Calculated properties

compound; space group; system; measured; theory; remark; result
GeSi4C4Sn; Cm; neutral C-on-Si antisite (4-fold site), 30-atom cell; -; HSE12; doubtful: the cells may differ in a second way, such as a distortion that only some of them made, so their differences needn't come from the stated change; density of states N(E) averaged over approximately EF ± 0.4 eV 0.065 states/eV per atom
V4CrMn; P4/mmm; neutral Cr on the vanadium site (Cr_V) (next to 4 Cr, 1 Mn and 9 V), 24-atom host supercell; -; DFT (PBEsol); -; density of states N(E) averaged over approximately EF ± 0.4 eV 0.828 states/eV per atom
In2TeMoO8; Cmmm; -; -; MACE-MPA-0 (machine-learned potential); without LO-TO splitting; highest optical phonon frequency at Γ 701 cm^-1
Cu3SbTe4; I-42m; Ag substituting for Cu (site 2 of 2), 1 in 12; -; rev-vdW-DF2; doubtful: it includes the strain energy of another functional's geometry; substitutional energy 0.14 eV
La2Ni2In; P4/mbm; (100) surface plane, thickness t = 3.8 Å; -; DFT (PBEsol); -; WF 2.49 eV
Ba3Ca; P4/mmm; neutral Ba-on-Ca antisite, 32-atom cell, Ca-rich; -; PET-OMAD-S (machine-learned potential); -; defect formation energy -0.05 eV
PtNi3; I4/mmm; -; -; DFT (PBEsol); -; "density of states N(E) averaged over approximately EF ± 0.4 eV 1.475 states/eV per atom; spin polarization P close to the Fermi level -53.17 %; highest spin moment of any atom 0.732 μB"
CaGa4; C2/m; (010) surface plane, thickness t = 6.1 Å; -; DFT (PBEsol); -; WF 3.68 eV
Y2ScRh3; Cmmm; (100) surface, 9.4 Å film; -; r2SCAN meta-GGA; -; "mean NN distance 2.800 Å; vertical distance between the film's topmost and bottommost nuclei 7.330 Å; minimum interatomic distance 2.672 Å"
LiRhSe2; P-3m1; -; -; N12; -; "elastic constant C13 37.93 GPa; elastic constant C33 66.67 GPa; elastic constant C44 32.92 GPa; VRH Poisson's ratio 0.261; longitudinal wave velocity of the polycrystalline aggregate 4.145 km s⁻¹; polycrystalline transverse sound velocity 2.358 km s⁻¹"
Ni2GaS3; Cc; -; -; DFT (PBEsol); -; "density of states N(E) averaged over approximately EF ± 0.4 eV 0.754 states/eV per atom; shear modulus (VRH average) 22.30 GPa; Young's modulus (Voigt–Reuss–Hill average) 62.48 GPa; VRH Poisson's ratio 0.401; longitudinal wave velocity of the polycrystalline aggregate 5.348 km s⁻¹; polycrystalline transverse sound velocity 2.176 km s⁻¹"
PtPdTe4; -; thin film exposing the (110) face, thickness ≈ 12 Å, indices referred to the ordered cell, S substituted for the outermost Te; -; r2SCAN meta-GGA; -; density of states N(E) averaged over approximately EF ± 0.2 eV 0.430 states/eV per atom
ScGeTaO6; P42nm; (100) surface, 9.3 Å film; -; r²SCAN+D3(BJ); -; CBM depth below vacuum 4.92 eV
In5GaSe3S3; P3m1; substitutional Si on the Ga site (Si_Ga), 1 in every 4 substituted; -; rVV10; doubtful; "total magnetization of the cell 0.134 μB; highest spin moment of any atom 0.015 μB"
SrS3 (strontium trisulfide); Aea2; (100) surface plane, thickness t = 16.9 Å; -; HISS; -; ionization potential 5.38 eV
TiMoAlC; P63mc; (11-20) surface plane, thickness t = 6.0 Å; -; r2SCAN meta-GGA; -; density of states N(E) averaged over approximately EF ± 0.2 eV 0.582 states/eV per atom
ZnSnO3; R32; Ge substituting for Sn, 25% Ge; undoped ZnSnO3 (R-3): optical gap = 3.7 eV (at an unstated temperature, by optical absorption); WC; -; "calculated largest energy gap near the Fermi level 1.367 eV; calculated electronic gap between occupied and empty levels 1.367 eV"
YSc2InN4; Pmmm; neutral Ar interstitial (Ar_i), pure-element reservoirs, 32-atom supercell; -; r2SCAN meta-GGA; -; defect formation energy 9.77 eV
WC-type ruthenium monoboride; -; substitutional Mo on the Ru site (Mo_Ru), 1 in every 18 substituted; -; SG4; doubtful: it includes the strain energy of another functional's geometry; substitutional energy 0.72 eV
HfSe3; P21/m; Cu substituting for Hf, 1 in 8; -; r²SCAN+rVV10; -; substitutional energy 5.67 eV
Y3UBi4; Pm-3m; -; -; PBEsol+SOC; -; "density of states N(E) averaged over approximately EF ± 0.4 eV 0.889 states/eV per atom; highest spin moment of any atom 2.022 μB; maximum absolute site-resolved orbital moment m_orb 3.795 μB; mixing energy relative to UBi and YBi in the Fm-3m structure 3.539 meV/atom"
Y2PtSi; P21/m; -; -; r2SCAN meta-GGA; -; "a-axis lattice constant 5.769 Å; b 4.227 Å; cell parameter along the c axis 7.886 Å; crystallographic density Dx 7.392 g cm⁻³; mean NN distance 2.796 Å; angle between the a and c axes of the conventional cell 110.5 deg"
Cu2ZnGeTe4; I-4; substitutional W on the Cu site (W_Cu) (site 2 of 2), 1 in every 8 substituted; -; r2SCAN meta-GGA; -; "a-axis lattice constant 6.075 Å; cell parameter along the c axis 12.09 Å; average bond length at the dopant site (4 nearest neighbors) 2.585 Å; change in average atomic volume 2.593 %"
YCu2As2; P-3m1; (11-20) surface, 4.0 Å film; -; N12; -; density of states N(E) averaged over approximately EF ± 0.2 eV 0.637 states/eV per atom